Calculated properties

| Formula | Symmetry | System | Functional | Remark | Result | measured |
|---|---|---|---|---|---|---|
| Zn₃HgBeSe₅ | C222 | C2-type order, 40% pairs of dissimilar atoms | DFT (r2SCAN) | doubtful: a label or description may not fit the structure that was computed | theoretical band gap 1.5 eV | - |
| Cd2BO3F | R-3c | - | B3LYP | - | elastic stiffness c33 66.39 GPa; elastic stiffness c44 2.71 GPa; Poisson's ratio (Hill) 0.425 | - |
| ordered Hf$_{0.75}$Ti$_{0.25}$O$_2$ | Cmmm, No. 65 | lattice parameters set to Hf$_3$ZrO$_8$ values | DFT (r2SCAN) | - | electron effective mass 1.63 mₑ | - |
| scheelite LuNbO$_4$ | - | - | BEEF-vdW | - | theoretical smallest direct gap 3.817 eV | - |
| stibnite Sb$_2$S$_3$ | - | [001] axis strained uniaxially by -1.5% | r²SCAN+D3(BJ) | - | lattice parameter a 11.49 Å; unit cell dimension b 3.848 Å; c-axis length 10.99 Å; density 4.647 g/cm^3; average nearest-neighbour interatomic distance 2.512 Å; smallest first-neighbour distance of antimony 2.471 Å | Sb2S3 (Pnma): a = 11.299, b = 3.828, c = 11.214 Å (173 K, diffraction, on the paper's own axes); unstrained Sb2S3 (black, Pnma): density = 4.64 g/cm³ (298 K) |
| Zr$_2$PdNi$_3$Al$_2$ | P3m1, No. 156 | - | EAM (force field) | without LO-TO splitting | highest phonon wavenumber at q = 0 (without LO–TO splitting) 298 cm-1 | - |
| ordered In$_{0.2}$Ga$_{0.8}$P$_{0.6}$Sb$_{0.4}$ | Imm2, No. 44 | [001] axis strained uniaxially by +0.8% | N12 | doubtful: the gap is so narrow that the bands may be crossed or inverted | theoretical smallest direct gap 0.139 eV | - |
| Cu$_3$Al | P6$_3$/mmc, No. 194 | - | MS-PBEl | - | theoretical band gap 0.0 eV | - |
| HgIn4Sb4Se | R3m | - | SOGGA | - | formation energy per atom -0.1 eV/atom | - |
| Ga₂SeSTe | Cc | strained +1.5% in shear between [010] and [001] | DFT-LDA | - | median of the energy distribution of optical transitions 4.610 eV | - |
| AuSn$_2$Sb$_3$ | Cm, No. 8 | Cm site ordering | DFT (PBEsol) | - | formation energy per atom 0.0 eV/atom | - |
| Au$_9$AgIn$_2$ | P4/mmm, No. 123 | - | SevenNet-0 (machine-learned potential) | - | volume per atom 19 Å³ per atom | - |
| Al$_2$Te$_3$ | I4$_1$md, No. 109 | - | DFT (r2SCAN) | - | elastic stiffness c13 7.53 GPa; elastic stiffness c33 32.22 GPa; elastic stiffness c44 15.07 GPa; Poisson's ratio (Hill) 0.238; speed of sound (longitudinal, polycrystalline) 3.073 km s⁻¹; isotropic aggregate V$_S$ 1.802 km s⁻¹ | - |
| ZrSnSe$_4$ | - | atomically thin sheet, both in-plane lattice constants changed by -1% | DFT (r2SCAN) | - | average nearest-neighbour interatomic distance 2.689 Å; vertical distance between the top and bottom atoms 3.188 Å; smallest first-neighbour distance of zirconium 2.687 Å; longest Zr bond length in the first coordination shell 2.736 Å | - |
| Nb4TaC5 | I4/m | - | HISS | - | theoretical band gap 0.0 eV | - |
| Ga$_2$TeSe$_2$ | P1, No. 1 | +1.2% isotropic strain within the (001) plane | DFT (r2SCAN) | - | electron effective mass 0.18 mₑ | - |
| InAl4BAs6 | P3m1 | - | OFR2 | - | theoretical band gap 0.0 eV | - |
| InB$_2$N$_3$ | P6$_3$/m, No. 176 | at p = 2 GPa | vdW-DF2 | - | volume per atom 12 Å³ per atom | - |
| TaNb$_2$MoCo$_8$ | P3m1, No. 156 | at p = 10 GPa | DFT (PBEsol) | - | relative volume variation -3.435 % | - |
| TaCoAg | Cmcm | +0.8% uniaxial strain along [010] | EAM (force field) | - | volume per atom 15 Å³ per atom | - |
| NbCoSe2 | P-4m2 | - | HSEsol | - | theoretical band gap 0.0 eV | - |
| Fe$_2$PtMn$_3$Ni$_2$ | R3m, No. 160 | - | PET-OMat-S (machine-learned potential) | - | modulus of rigidity (Hill average) 74.69 GPa; modulus of elasticity (Hill average) 187.4 GPa; elastic stiffness c11 249.8 GPa; elastic stiffness c12 63.83 GPa; elastic stiffness c13 56.13 GPa; elastic stiffness c33 294.9 GPa | - |
| Y$_2$Ge$_2$Te$_7$ | C2/m, No. 12 | - | DFT (PBEsol) | - | theoretical band gap 0.0 eV | - |
| BaPtCdGa$_2$ | I$\bar{4}$m2, No. 119 | [110] axis strained uniaxially by -1.5% | DFT (PBEsol) | - | volume per atom 22 Å³ per atom | - |